[GGA-PBEsol] tetragonal thorium diantimonide (ThSb2) (P4/nmm), (100) surface plane, d_slab = 10.9 Å: E_vac − EF = 4.07 eV
[LDA] rhombohedral MnBi2Se2Te2 (R3m), nanosheet, 2-layer slab: maximum atom-resolved spin moment = 4.431 μ_B
[PBE0@PBE] monoclinic ordered In0.25Ga0.75P (010) (Cm), d_slab = 7.8 Å: calculated smallest direct gap = 3.078 eV
[GGA-PBEsol] dicesium tin hexaiodide double perovskite (111), d_slab = 6.7 Å: γ_surf = 0.06 J/m^2
[rigid-ion Morse (force field)] orthorhombic titanium orthosilicate (TiSiO4) (Pmn2_1), (100) surface plane, d_slab = 4.2 Å: γ_surf = 2.35 J/m^2
[r²SCAN] monoclinic Ni3Sn2Sb2 (001) (C2/m), d_slab = 10.2 Å: E_vac − EF = 4.48 eV
[r²SCAN+D3(BJ)] monoclinic SnSiGe2O8 (C2): average electron effective mass = 0.53 m_e
[SevenNet-0 (machine-learned potential)] monoclinic Sc2Ga2SiO8 (C2/m): mean atomic volume = 11.0 Å³ per atom
[GFN1-xTB (tight binding)] Ti2CN (P4/mmm): isotropic shear modulus μ (Hill approximation) = 129.1 GPa, E_VRH = 331.8 GPa, ΔE_mix vs. Fm-3m TiN and Fm-3m TiC = -56.90 meV per atom, Voigt-Reuss-Hill Poisson ratio ν_VRH = 0.285, polycrystalline P-wave velocity = 8.990 km/s, polycrystalline transverse sound velocity = 4.930 km/s [experiment: Ti2CN (alloy, Fm-3m): Young's modulus 430 GPa (sound velocity), Poisson's ratio 0.17 (sound velocity)]
[GGA-PBE] hexagonal ordered W0.5Mo0.5Se2 (P-6m2), neutral interstitial selenium, calculated in a cell of 24 atoms: calculated widest DOS gap near the Fermi level EF = 0.278 eV, calculated energy gap between occupied and unoccupied states = 0.000 eV [experiment: W0.5Mo0.5Se2 (monolayer, P63/mmc): optical gap 1.57 eV (monolayer, 300 K, photoluminescence)]
[GGA-PBE] tetragonal Sr2SnSbP2 (P4mm): bulk elastic modulus = 43 GPa
[GLLB-SC] zinc monoselenide (ZnSe), (110) surface plane, d_slab = 14.2 Å: calculated electronic band gap = 2.75 eV [experiment: bulk ZnSe (F-43m): band gap 2.7 eV (bulk)]
[LDA] monoclinic nickel hexathiohypodiphosphate (NiPS3) (C2/m), neutral sulfur-on-nickel antisite, calculated in a cell of 30 atoms (remark: doubtful: the moment doesn't fit the electron count, so bands are partly filled on this k-mesh): calculated energy gap between occupied and unoccupied states = 0.000 eV
[r²SCAN+rVV10] orthorhombic TaWO4 (Cmmm), bromine incorporated on the oxygen sublattice (next to 2 Ta and 1 W), 12.5% Br doping: density of states N(E) averaged over approximately EF ± 0.4 eV = 0.354 states/eV per atom
[LDA] Cu (Fm-3m), Mg substituting for Cu, 1 in 27 (remark: doubtful): density of states N(E) averaged over approximately EF ± 0.4 eV = 0.273 states/eV per atom
[LDA] rhombohedral Sr2OS (11-20) (R-3m), d_slab = 4.0 Å: electron affinity = 1.20 eV
[SevenNet-l3i5 (machine-learned potential)] tetragonal FeCu2PdN (P4/mmm) (remark: doubtful: the cell and its end members may not have kept one structure): ΔE_mix vs. Pm-3m Cu3PdN and Pm-3m Fe3PdN = -10.61 meV per atom
[GGA-PBE] tetragonal manganese(IV) oxide (MnO2) (P4_2nm), iron incorporated on the manganese sublattice, site fraction 1/12: total spin magnetic moment of the cell = 1 μ_B, maximum atom-resolved spin moment = 2.545 μ_B
[revTPSS] tetragonal ordered Hf0.5Ti0.5N (P4/nmm): density of states N(E) averaged over approximately EF ± 0.4 eV = 0.370 states/eV per atom
[SCAN] cubic Sc4Au4Sn3Ge (P-43m): ΔEf = -1.03 eV atom⁻¹
[WC] ordered Hg0.5Zn0.5F2, (100) surface slab, thickness ≈ 10 Å, indexed as {110} in the underlying tetragonal cell, H substituted for the outermost F: calculated smallest direct gap = 1.812 eV
[GGA-PBEsol] HfSiO4 (I41/amd), (110) surface, 7.0 Å film (remark: doubtful: it includes the strain energy of another functional's geometry): γ_surf = 1.41 J/m^2
[PBE+D3(BJ)] trigonal MoVSSe3 (P3m1), phosphorus incorporated on the selenium sublattice (site 1 of 3), 16.7% P doping, -1% biaxial strain in the (0001) plane: average of the 3 shortest interatomic distances from the doping site = 2.278 Å, change in average atomic volume = -5.193 %
[GGA-PBEsol] orthorhombic TiGeSi (010) (Fdd2), d_slab = 10.7 Å: density of states N(E) averaged over approximately EF ± 0.2 eV = 0.643 states/eV per atom